Simulation summary

PBEsol predicts that Mo$_{2}$TiN$_{3}$ [#164] (at 1.5 GPa) has a computed band gap of 0.00 eV.

revPBE predicts that MnMoGa$_{2}$ [#11] has a net moment of 0.62 μB per atom.

In experiments on unstrained BaGa2H2 (P-3m1), the volume is 17.40 Å³/atom (diffraction). PET-MAD-S 1.6 (machine-learned potential) gives BaGa2H2 [P-3m1] (+1.5% uniaxial strain along [0001]) a volume of 17.7 Å³ per atom.

rVV10+U predicts that Mn$_{2}$OSe [#115] (-2% biaxial strain in the (001) plane) has a largest spin moment on one atom of 4.281 μB.

PBEsol gives SrCaAsBr [#123] a density of 4.124 g/cm³, a mean distance to the nearest neighbour of 3.033 Å, a lattice constant a of 4.330 Å, a lattice constant c of 6.067 Å and a mean distance from the Ca site to its 2 nearest neighbours of 3.033 Å.

PBEsol predicts that InAlO$_{3}$ [#155] (-3% biaxial strain in the (0001) plane) has a strain normal to the (0001) plane of 2.639 %.

In the lab, TiO2 (P42/mnm) shows a volume of 10.41 Å³/atom (diffraction). Buckingham (force field) predicts that rutile (TiO$_{2}$) has a volume of 10.1 Å³ per atom.

PBEsol predicts that ordered Zr$_{0.25}$Ti$_{0.75}$Si$_{0.75}$Ge$_{0.25}$ [#6] (-1.5% biaxial strain in the (001) plane) has a lattice constant a of 5.016 Å, a lattice constant b of 3.586 Å, a lattice constant c of 7.223 Å, a density of 5.325 g/cm³, a mean distance to the nearest neighbour of 2.486 Å and a shortest distance from Zr to its first shell of neighbours of 2.593 Å.

PBEsol gives PbPd$_{2}$O$_{3}$ [#65] (at 8 GPa) a volume of 13.1 Å³ per atom.

SevenNet-l3i5+D3(BJ) (machine-learned potential) gives Mg$_{2}$TiSiO$_{6}$ [#146] a bulk modulus of 188 GPa.

PBE+U predicts that NaYFe$_{6}$O$_{8}$ [#148] has a lattice constant a of 8.198 Å and a lattice constant c of 9.997 Å.

MACE-MPA-0 (machine-learned potential) predicts that Pt3IrSi4 [Pm] (-3% biaxial strain in the (001) plane) has an energy relative to the unstrained cell of 27.23 meV/atom and a mean in-plane stress, positive in tension of -10.06 GPa.

PBE+D3(BJ) predicts that ordered K$_{0.5}$Li$_{0.5}$Te [#194] (at 1 GPa) has a volume of 31.8 Å³ per atom.

r2SCAN+rVV10 predicts that B2 CoAl [#221] has a volume of 11.2 Å³ per atom.

PBEsol predicts that Ti$_{3}$Co$_{3}$Ge$_{2}$Si [#174] (at 8 GPa) has a density of states within about 0.2 eV of the Fermi level of 0.732 states/eV per atom.

r²SCAN gives NbO$_{2}$ [#88] a computed smallest direct gap of 0.716 eV.

Stillinger-Weber (force field) gives Cd2HgZnS4 [P3m1] (P3m1 order with 20% unlike pairs) a volume of 23.5 Å³ per atom.

PET-OMAD-S (machine-learned potential) predicts that TiMoN2 [P-6m2] has a bulk modulus of 253 GPa.

GW (G0W0 from PBE) predicts that GaAl2PAs2 [I-4m2] has a computed smallest direct gap of 2.075 eV.

PBE+D3 gives beta-Si$_{3}$N$_{4}$ a hole mass (harmonic mean over directions) of 1.022 m_e.

PBEsol gives KGaF$_{4}$ [#119] a hole mass (harmonic mean over directions) of 3.721 m_e.

Experimentally, MgTiO3 (geikielite, R-3) has a band gap of 3.7 eV. B3LYP gives MgTiO$_{3}$ [#160] a computed band gap of 4.15 eV.

PBE+D3(BJ) predicts that Mg$_{4}$TlSb [#166] (remark: doubtful: it includes the strain energy of another functional's geometry) has an energy of formation of -0.12 eV per atom.

PBEsol predicts that Ti$_{2}$NbN$_{3}$ [#59] has a volume of 9.7 Å³ per atom.